crystal & space group & case & theory & remark & result & measured \\
\hline
rhombohedral ordered Hg₀.₇₅Zn₀.₂₅S & R3m, rhombohedral & - & HSE06 hybrid DFT & - & theoretical smallest direct gap 0.801 eV; hole mass (harmonic mean over directions) 0.217 m_e & - \\
orthorhombic NiScC₂ & Amm2, orthorhombic & - & vdW-DF-C09 & - & density of states within about 0.2 eV of the Fermi level 0.370 states/eV per atom; mean Fermi velocity 2.997 10⁵ m/s & - \\
rhombohedral Zn₄HgSSe₄ & R3m, rhombohedral & - & PET-OMat-S (machine-learned potential) & - & formation energy -0.60 eV per atom & - \\
tetragonal Al₂InNP₂ & I-4m2, tetragonal & +1.5% shear strain between [100] and [001] & r2SCAN meta-GGA & without LO-TO splitting & highest zone-center phonon 497 cm⁻¹ & - \\
tetragonal Al₂ZnSiN₄ & I-42m, tetragonal & - & M06 & - & theoretical band gap 5.61 eV & - \\
K4InI5 & I4/m & - & SCAN & doubtful: it includes the strain energy of another functional's geometry & formation energy -1.57 eV per atom & - \\
tetragonal Al₂GaHf & I4/mmm, tetragonal & - & r2SCAN meta-GGA & - & theoretical band gap 0.00 eV & - \\
trigonal Mg₂BaN₂ & P-3m1, trigonal & at 3 GPa & r2SCAN meta-GGA & - & change in volume -2.982 % & - \\
monoclinic C₂HgN₂S₂ & C2/m, monoclinic & at 2 GPa & PET-OMAD-S+D3(BJ) (machine-learned potential) & without LO-TO splitting & highest zone-center phonon 2086 cm⁻¹ & C2HgN2S2 (C2/m) at ambient pressure: highest zone-centre phonon 2112 cm⁻¹ (Raman spectroscopy) \\
rhombohedral NiFe₂V & R-3m, rhombohedral & - & DFT (PBEsol) & doubtful: the cell is unstable against strain in DFT & elastic constant C11 264.5 GPa; elastic constant C12 188.9 GPa; elastic constant C13 90.16 GPa; elastic constant C33 388.9 GPa; elastic constant C44 -28.23 GPa & - \\
tetragonal AuRh₂Zr & P4/mmm, tetragonal & - & HSE12s & - & theoretical band gap 0.00 eV & - \\
cubic LuKFr₂I₆ & Fm-3m, cubic & - & DFT-LDA & - & theoretical band gap 3.26 eV & - \\
orthorhombic ordered In₀.₂₅Al₀.₇₅Sb & Pmm2, orthorhombic & - & HISS & - & lowest optical phonon at the zone centre (negative if imaginary) 53.89 cm⁻¹ & - \\
tetragonal Al₂CuLiS₄ & I-4, tetragonal & - & PET-MAD-S 1.6 (machine-learned potential) & - & elastic constant C44 41.71 GPa; Poisson's ratio (Hill average) 0.297; longitudinal speed of sound in a polycrystal 6.131 km/s; transverse speed of sound in a polycrystal 3.295 km/s; elastic Debye temperature 410.6 K & - \\
hexagonal CoNi₆Sb & P-6m2, hexagonal & - & PBEsol+SOC & - & density of states within about 0.2 eV of the Fermi level 1.198 states/eV per atom; largest spin moment on one atom 1.865 μB; largest orbital moment on one atom, in size 0.113 μB & - \\
WTiSiGe3 & Amm2 & - & DFT (PBEsol) & - & formation energy -0.29 eV per atom & - \\
orthorhombic Mg₃SSe₂ & Immm, orthorhombic & at 2.5 GPa & r2SCAN meta-GGA & without LO-TO splitting & highest zone-center phonon 277 cm⁻¹ & - \\
tetragonal CdIn₂F₄ & I4/mmm, tetragonal & - & vdW-DF2 & - & volume 19.9 Å³ per atom & - \\
beta-cristobalite SiO₂ & I-42d, tetragonal & - & DFT-LDA & - & theoretical band gap 5.68 eV & SiO2 (phase not stated): band gap 9.0 eV (indirect) \\
cubic ordered CdSe₀.₇₅S₀.₂₅ & P-43m, cubic & - & vdW-DF2 & - & volume 31.2 Å³ per atom & - \\
rhombohedral Y₃NO₃ & R-3m, rhombohedral & - & DFT (PBEsol) & - & lowest optical phonon at the zone centre (negative if imaginary) 90.31 cm⁻¹; mean electronic relative permittivity 5.052; mean lattice thermal conductivity at 300 K 14.80 W/(m K); lattice thermal conductivity across the c axis at 300 K 13.70 W/(m K); lattice thermal conductivity along the c axis at 300 K 17.01 W/(m K); mean lattice thermal conductivity at 300 K with a single isotope of each element 14.80 W/(m K) & - \\
TlSnI3 & R-3 & - & DFT-LDA & - & formation energy -0.81 eV per atom & - \\
InGa2Sb3 & Imm2 & - & DFT (PBEsol) & - & formation energy -0.10 eV per atom & - \\
hexagonal Mo₂ScB₆ & P6/mmm, hexagonal & - & PBEsol+DMFT & - & largest lasting moment of a d shell in the paramagnet 0.206 μB; largest instantaneous moment of a d shell 1.745 μB; mass enhancement of the quasiparticles 1.151 & - \\
orthorhombic GaAu₃Ba₂ & Pmm2, orthorhombic & - & BEEF-vdW & - & density of states within about 0.2 eV of the Fermi level 0.587 states/eV per atom & - \\
hexagonal Sc₂SbBi & P6₃/mmc, hexagonal & at 1 GPa & PET-OMat-S (machine-learned potential) & without LO-TO splitting & highest zone-center phonon 239 cm⁻¹ & - \\
rhombohedral Sn₂PbSrO₆ & R3, rhombohedral & +1.6% uniaxial strain along [0001] & r2SCAN meta-GGA & without LO-TO splitting & highest zone-center phonon 611 cm⁻¹ & - \\
cubic PdYLiGe & F-43m, cubic & - & DFT (PBEsol) & - & hole mass (harmonic mean over directions) 0.250 m_e; shear modulus (Hill average) 42.93 GPa; Young's modulus (Hill average) 112.3 GPa; elastic constant C11 135.5 GPa; elastic constant C12 78.80 GPa & - \\
tetragonal ScBaSi & P4/nmm, tetragonal & - & r2SCAN meta-GGA & - & density of states within about 0.2 eV of the Fermi level 0.938 states/eV per atom; Drude plasma energy (mean over directions) 2.615 eV; Drude plasma energy (in the basal plane) 2.620 eV; Drude plasma energy (along c) 2.605 eV; resistivity times mean free path, ρλ (mean over directions) 19.53 10⁻¹⁶ Ω m²; resistivity times mean free path, ρλ (in the basal plane) 18.61 10⁻¹⁶ Ω m² & - \\
tetragonal BaHN & I4mm, tetragonal & - & DFT (PBEsol) & - & static dielectric constant 20.2 & - \\
monoclinic Al₂Ca₃As₄ & C2/c, monoclinic & -2.4% biaxial strain in the (010) plane & PET-MAD-S 1.6 (machine-learned potential) & - & energy relative to the unstrained cell 10.34 meV/atom; mean in-plane stress, positive in tension -3.015 GPa & - \\
monoclinic Zn₂Ge₂Bi₃As & C2, monoclinic & - & r2SCAN meta-GGA & - & mean distance from the Ge site to its 4 nearest neighbours 2.686 Å & - \\